DFT-PBEsol predicts that ullmannite (nickel antimony sulfide) has a volume of 17 Å³/atom. Experimentally, NiSbS (P213) has a volume of 16.95 Å³/atom (diffraction). MACE-MPA-0 (machine-learned potential) gives Ge6Se7S5 in P1 (remark: doubtful: it relaxed to a cell whose proportions differ from the given one's by over 8%) a volume of 31 Å³/atom. DFT (LDA) predicts that orthorhombic magnesium metasilicate perovskite has a volume of 8 Å³/atom. As measured, it has a volume of 8.13 Å³/atom (diffraction). DFT-PBEsol gives spinel CrCuS4Ti in No. 74 a volume of 17 Å³/atom. DFT-PBE gives CsIKNO8 in No. 119 a volume of 20 Å³/atom. DFT-PBEsol predicts that AlGaO4Zn in No. 74 has a volume of 10 Å³/atom. MACE-MPA-0 (machine-learned potential) gives GdInO6Sc2 in No. 164 a volume of 12 Å³/atom. EAM (force field) gives Al3Co6Ni2Ta in No. 25 a volume of 13 Å³/atom. DFT-PBEsol gives Al4AsSb3 in Pmm2 a volume of 27 Å³/atom. SevenNet-0 (machine-learned potential) predicts that Si4TiV in No. 22 has a volume of 13 Å³/atom. PBEsol+D3 gives ordered Zn0.5Cd0.5In2S4 in No. 216 a volume of 21 Å³/atom. DFT-r2SCAN gives Pd4SiGe3 in P21/m a volume of 16 Å³/atom. DFT-PBEsol gives PdSeS in Pca21 a volume of 20 Å³/atom. DFT (LDA) gives ordered In0.5Ga0.25Al0.25Sb0.375As0.625 in No. 6 a volume of 27 Å³/atom. DFT-PBEsol predicts that AlO6Ti3 in No. 146 has a volume of 10 Å³/atom. MACE-MPA-0 (machine-learned potential) gives Co2Ni2RuSi10 in No. 44 a volume of 14 Å³/atom.